Calculated properties

When PdPt3GeSi3 (Pm) (-1.5% biaxial strain parallel to (010)) is calculated with DFT-PBE, the volume is 15.5 Å³/atom.
When Ni4GePt (P-6m2) (at the lattice parameters of Ni4GeSi) is calculated with DFT-r2SCAN, the mean distance to the nearest neighbour is 2.325 Å and the mean distance from the Pt site to its 11 nearest neighbours is 2.489 Å.
We ran DFT-PBE on NbTaHfN3 (Cm) and found that its volume is 11.0 Å³/atom.
We ran DFT-PBE on HfZnSi2O7 (C2) (remark: doubtful) and found that its hole mass (harmonic mean over directions) is 2.232 m_e.
When a sheet of CuCl is calculated with DFT-PBEsol, the mean in-plane Young's modulus of the sheet is 22.03 N/m.
We ran DFT (LDA) on Ti7Hf2 (Amm2) (+2% axial strain in the [100] direction) and found that its density of states within about 0.2 eV of the Fermi level is 0.957 states/eV per atom, its energy relative to the unstrained cell is 4.102 meV/atom and its uniaxial stress, positive in tension is 4.375 GPa.
When BaSrTi2O6 (Fm-3m) (+0.75% biaxial strain in the (111) plane) is calculated with MACE-MPA-0 (machine-learned potential), the energy relative to the unstrained cell is 1.621 meV/atom and the mean in-plane stress, positive in tension is 2.700 GPa.
We ran DFT-PBE on wurtzite SiC and found that its volume is 10.5 Å³/atom. In experiments on it, the volume is 10.34 Å³/atom (diffraction).